First-principles data

TM run on NiPt3Te4 [Fmmm] finished: V/N = 25.2 Å3/atom
PBEsol run on Cu4MgCaSr2Sb4 [C2/m] finished: V/N = 22.8 Å3/atom
PET-OMat-S (machine-learned potential) run on ZnAg2La4Mg [R-3m], uniaxial [0001] strain of +1% finished: V/N = 28.7 Å3/atom
WC run on titanium digermanide (TiGe2) [I4/mmm] finished: V/N = 15.8 Å3/atom [measured: TiGe2 (Fddd): volume = 15.97 Å³/atom (diffraction)]
r2SCAN run on Mg2CdZnS4 [Cm], at 1.5 GPa finished: V/N = 21.9 Å3/atom
r2SCAN run on CdK2GeSe3S [Cmm2] finished: V/N = 27.1 Å3/atom
r2SCAN run on NaK2P [P63/mmc] finished: V/N = 30.1 Å3/atom
r2SCAN run on IrCaNaH6 [P4/nmm], +0.8% biaxial strain parallel to (001) finished: V/N = 10.7 Å3/atom
PET-OMat-S (machine-learned potential) run on Bi2KRbCs4 [P-62m] finished: V/N = 57.0 Å3/atom
r2SCAN run on YLaSi2O7 [C2/m], ordering with C2 symmetry, 67% of pairs unlike finished: V/N = 13.7 Å3/atom
PET-OMat-S (machine-learned potential) run on RhTa4 [I4/m] finished: V/N = 17.4 Å3/atom
PBEsol run on Co7Nb2 [C2/m], +1.6% biaxial strain parallel to (100) finished: V/N = 11.7 Å3/atom